Calculations on Nb₂CS MAX phase with PBEsol yield a DOS within ~0.2 eV of EF of 0.417 states/eV per atom.

With AM05, we obtain for the Rh-Ag-Cu compound RhAgCu₂ (space group P4/mmm) a DOS within ~0.2 eV of EF of 0.607 states/eV per atom and an average band velocity magnitude at EF of 4.527 10⁵ m/s.

Calculations on Ag (pressure: 20 GPa) with LDA yield a DOS within ~0.2 eV of EF of 0.242 states/eV per atom, an average band velocity magnitude at EF of 14.77 10⁵ m/s, a ħω_p (directional average) of 9.701 eV and a mean ρ0 × λ over crystal directions of 7.777 10⁻¹⁶ Ω m². When Ag (Fm-3m) at ambient pressure is measured, the plasma energy is 9 eV (approximate, Drude plasma energy).

Calculations on cubic Laves phase Al₂Lu (space group Fd-3m) with PBEsol yield a DOS within ~0.2 eV of EF of 0.618 states/eV per atom, a Hill shear modulus of 67.42 GPa, a Young's modulus (Voigt–Reuss–Hill average) of 161.3 GPa, a C11 of 189.7 GPa, a C12 of 38.10 GPa and a C44 of 62.34 GPa.

Calculations on the Ta-Rh-Al compound TaRhAl₂ (space group P4/mmm) with r2SCAN yield a DOS within ~0.2 eV of EF of 0.482 states/eV per atom, an average band velocity magnitude at EF of 5.317 10⁵ m/s, a Hill shear modulus of 79.48 GPa, a Young's modulus (Voigt–Reuss–Hill average) of 208.4 GPa, a C11 of 274.1 GPa and a C12 of 154.3 GPa.

Calculations on cobalt scandium silicide (Co₂ScSi₂) (space group I4/mmm) with SCAN yield a DOS within ~0.2 eV of EF of 0.389 states/eV per atom.

With PBEsol, we obtain for the Ru-Cu-Nb compound RuCuNb₂ (space group P4/mmm) a DOS within ~0.2 eV of EF of 0.804 states/eV per atom, an average band velocity magnitude at EF of 3.321 10⁵ m/s, a Hill shear modulus of 54.15 GPa, a Young's modulus (Voigt–Reuss–Hill average) of 149.6 GPa, a C11 of 272.5 GPa and a C12 of 172.9 GPa.

Calculations on Li2RhIn (space group F-43m) with vdW-DF-cx yield a DOS within ~0.2 eV of EF of 0.363 states/eV per atom and an average band velocity magnitude at EF of 7.418 10⁵ m/s.

With PBE, we obtain for hcp La (space group P6₃/mmc) (-2.25% biaxial strain parallel to (10-10), zero out-of-plane strain) a DOS within ~0.2 eV of EF of 1.830 states/eV per atom.

Calculations on CsCl-type TcTi with LDA yield a DOS within ~0.2 eV of EF of 0.790 states/eV per atom, an average band velocity magnitude at EF of 6.303 10⁵ m/s, a Hill shear modulus of 87.18 GPa, a Young's modulus (Voigt–Reuss–Hill average) of 232.8 GPa, a C11 of 405.1 GPa and a C12 of 150.6 GPa.

With r2SCAN, we obtain for ruthenium tungsten nitride (RuWN) (space group P4/nmm) (cell parameters taken from ZrWN) a DOS within ~0.2 eV of EF of 0.926 states/eV per atom.

Calculations on ordered Ga₀.₅In₀.₅Sb (space group C222) with PBE yield a DOS within ~0.2 eV of EF of 0.395 states/eV per atom and an average band velocity magnitude at EF of 10.58 10⁵ m/s.

Calculations on Cu (+1% uniaxial deformation along [111]) with PBE yield a DOS within ~0.2 eV of EF of 0.293 states/eV per atom, an average band velocity magnitude at EF of 11.26 10⁵ m/s, a ħω_p (directional average) of 9.077 eV, an ab-plane unscreened plasma frequency of 9.086 eV, a Drude ħω_p (c-axis component) of 9.061 eV and a mean ρ0 × λ over crystal directions of 6.773 10⁻¹⁶ Ω m². Experimentally, unstrained Cu (Fm-3m) has a plasma energy of 8.8 eV (by fitting optical data), a plasma energy of 8.8 eV (Drude fit to optical data) and a plasma energy of 8.9 eV.

Calculations on SnP (space group I4mm) with LDA (VWN) yield a DOS within ~0.2 eV of EF of 0.249 states/eV per atom and an average band velocity magnitude at EF of 13.57 10⁵ m/s.

Calculations on Tl (space group P6₃/mmc) with PBEsol yield a DOS within ~0.2 eV of EF of 0.410 states/eV per atom, an average band velocity magnitude at EF of 11.62 10⁵ m/s, a Hill shear modulus of 5.88 GPa, a Young's modulus (Voigt–Reuss–Hill average) of 16.71 GPa, a C11 of 38.86 GPa and a C12 of 34.07 GPa. Measurements on it find a shear modulus of 2.66 GPa, a Young's modulus of 7.8 GPa, a C11 of 40.8 GPa (single crystal, 300 K) and a C12 of 36.6 GPa (hexagonal, single crystal, 298 K).

Calculations on α-Ta (+3% biaxial strain parallel to (001), zero out-of-plane strain) with PBE yield a DOS within ~0.2 eV of EF of 1.451 states/eV per atom, an average band velocity magnitude at EF of 5.424 10⁵ m/s, a ħω_p (directional average) of 8.134 eV, an ab-plane unscreened plasma frequency of 8.018 eV, a Drude ħω_p (c-axis component) of 8.361 eV and a mean ρ0 × λ over crystal directions of 4.574 10⁻¹⁶ Ω m². As measured, unstrained Ta (Im-3m) has a plasma energy of 6.2 eV and a plasma energy of 7.2 eV (295 K, Drude fit).

With PBEsol+SOC, we obtain for lanthanum lithium silicide (LaLiSi₃) (space group I4mm) a DOS within ~0.2 eV of EF of 0.372 states/eV per atom.

Calculations on W2RhAl5 (space group P4/mmm) with optB86b-vdW yield a DOS within ~0.2 eV of EF of 0.652 states/eV per atom.

With r2SCAN, we obtain for TaVC (space group P3m1) a DOS within ~0.2 eV of EF of 0.320 states/eV per atom, an average band velocity magnitude at EF of 2.939 10⁵ m/s, a Hill shear modulus of 125.4 GPa, a Young's modulus (Voigt–Reuss–Hill average) of 322.3 GPa, a C11 of 469.5 GPa and a C12 of 155.5 GPa.

Calculations on tetragonal YC2 (space group I4/mmm) (+0.75% shear strain between [001] and [100]) with r2SCAN yield a DOS within ~0.2 eV of EF of 0.241 states/eV per atom, an average band velocity magnitude at EF of 9.735 10⁵ m/s, a ħω_p (directional average) of 7.130 eV and a mean ρ0 × λ over crystal directions of 10.40 10⁻¹⁶ Ω m².

Calculations on epsilon-Ti2N (space group P42/mnm) (+3.6% biaxial strain in the (001) plane, other dimensions held) with LDA yield a DOS within ~0.2 eV of EF of 0.500 states/eV per atom, a strain energy Es of 48.73 meV atom⁻¹ and an average of the two in-plane principal stresses (tension taken as positive) of 16.61 GPa.

Calculations on zirconium sulfide (ZrS) (space group P4/nmm) with GFN1-xTB (tight binding) yield a DOS within ~0.2 eV of EF of 3.601 states/eV per atom and an average band velocity magnitude at EF of 0.799 10⁵ m/s.

With PW91, we obtain for HfTiNbN3 (space group I4mm) a DOS within ~0.2 eV of EF of 0.332 states/eV per atom.

With PBEsol+SOC, we obtain for the Ti-Ag compound TiAg₃ (space group P4/mmm) a DOS within ~0.2 eV of EF of 0.831 states/eV per atom and an average band velocity magnitude at EF of 3.767 10⁵ m/s.

With PBEsol, we obtain for the Al-Cu compound AlCu (space group P6₃/mmc) a DOS within ~0.2 eV of EF of 0.254 states/eV per atom, an average band velocity magnitude at EF of 7.529 10⁵ m/s, a Hill shear modulus of 53.32 GPa, a Young's modulus (Voigt–Reuss–Hill average) of 139.8 GPa, a C11 of 182.1 GPa and a C12 of 89.51 GPa. In the lab, AlCu (body-centred orthorhombic) shows a Young's modulus of 138 GPa.

Calculations on B1 CdO (pressure: 2 GPa) with PBEsol yield a DOS within ~0.2 eV of EF of 0.042 states/eV per atom.

With PBEsol, we obtain for MoTiN2 (space group P-6m2) (on the lattice of HfTiN2) a DOS within ~0.2 eV of EF of 0.688 states/eV per atom, an average band velocity magnitude at EF of 3.175 10⁵ m/s, a ħω_p (directional average) of 4.496 eV, an ab-plane unscreened plasma frequency of 4.554 eV, a Drude ħω_p (c-axis component) of 4.380 eV and a mean ρ0 × λ over crystal directions of 8.449 10⁻¹⁶ Ω m².

Calculations on rock-salt TaC (pressure: 4 GPa) with PBEsol yield a DOS within ~0.2 eV of EF of 0.304 states/eV per atom, an average band velocity magnitude at EF of 9.919 10⁵ m/s, a Hill shear modulus of 235.6 GPa, a Young's modulus (Voigt–Reuss–Hill average) of 581.3 GPa, a C11 of 812.3 GPa and a C12 of 140.0 GPa. Experiment gives TaC (B1, Fm-3m) at ambient pressure a C11 of 595 GPa (single crystal, ultrasonics) and a C12 of 150 GPa (single crystal, neutron data). Experiment gives TaC (Fm-3m) at ambient pressure a shear modulus of 221 GPa and a Young's modulus of 560 GPa.

With LDA (VWN), we obtain for silver zinc germanide (Ag₂ZnGe) (space group F-43m) (cell parameters taken from Li₂ZnGe) a DOS within ~0.2 eV of EF of 0.401 states/eV per atom and an average band velocity magnitude at EF of 7.334 10⁵ m/s.

With PBE, we obtain for alpha-Pd₃Nb a DOS within ~0.2 eV of EF of 0.494 states/eV per atom and an average band velocity magnitude at EF of 4.420 10⁵ m/s.

With r2SCAN, we obtain for AlB2-type TiB₂ (space group P6/mmm) ((0001) biaxial strain, ε = -1%) a DOS within ~0.2 eV of EF of 0.126 states/eV per atom, a ħω_p (directional average) of 3.880 eV, an ab-plane unscreened plasma frequency of 3.945 eV, a Drude ħω_p (c-axis component) of 3.747 eV, a mean ρ0 × λ over crystal directions of 22.04 10⁻¹⁶ Ω m² and an ab-plane ρ × λ of 20.71 10⁻¹⁶ Ω m².

With LAK, we obtain for the Mo-Ta-W compound MoTaW₂ (space group P4/mmm) a DOS within ~0.2 eV of EF of 0.339 states/eV per atom and an average band velocity magnitude at EF of 7.655 10⁵ m/s.